Sc2ZnS4 thiospinel was studied in HSE, where its calculated band gap equals 1.54 eV. Experimentally, Sc2ZnS4 (Fd-3m) has an optical gap of 2.1 eV (at 300 K, by optical measurement).
ordered W0.5Mo0.5Cl3 (P-31c, no. 163) was studied in r²SCAN+U+rVV10, where its net moment equals 0.00 μB/atom.
GdPd6Pt (Fm-3m) was studied in GGA-PBE, where its density equals 12.50 g/cm³, its energy above competing phases equals 0 meV/atom, its cohesive energy equals 4.38 eV/atom and its states at Fermi level equals 1.11 per eV per atom.
Within r²SCAN, BaGaGe5 (Cm) is found to have a density of 5.39 g/cm³, an energy above competing phases of 119 meV/atom, a cohesive energy of 3.65 eV/atom and a states at Fermi level of 0.28 per eV per atom.
Within r²SCAN+D4, Mo2AcLaN6 (Pm, no. 6) is found to have a net moment of 0.00 μB/atom.
Within GGA-PBE, LaPt2B (P6222) (no spin) is found to have a volume of 17.9 Å³/atom. Experimentally, LaPt2B (P6222) has a volume of 17.38 Å³/atom (diffraction).
Within r²SCAN, RuMg2Gd2 (I4/mmm, no. 139) is found to have a volume of 24.2 Å³/atom.
CuCsBr2 (Cmcm, no. 63) was studied in HSE06, on r²SCAN+rVV10's cells, where its slope of the HSE06 band gap with pressure equals 116 meV per GPa and its HSE06 gap's slope with the logarithm of the volume equals -2.66 eV.
Within HSE, Bi2CaIBr3 (P2_1/m, no. 11) is found to have a calculated least direct gap of 1.70 eV.
Within r²SCAN, Na4LiC3N5 (I4mm, no. 107) is found to have a density of 2.11 g/cm³, an energy above competing phases of 39 meV/atom and a cohesive energy of 4.61 eV/atom.
GaYF6 (P-31c, no. 163) was studied in GGA-PBE, where its energy of formation equals -3.34 eV/atom.
RbFeF4 (C2/c) was studied in r²SCAN+U, where its largest atomic moment equals 4.03 μB, its magnetisation equals 0.00 T and its lead of parallel spins over the best other order equals -85 meV per magnetic atom.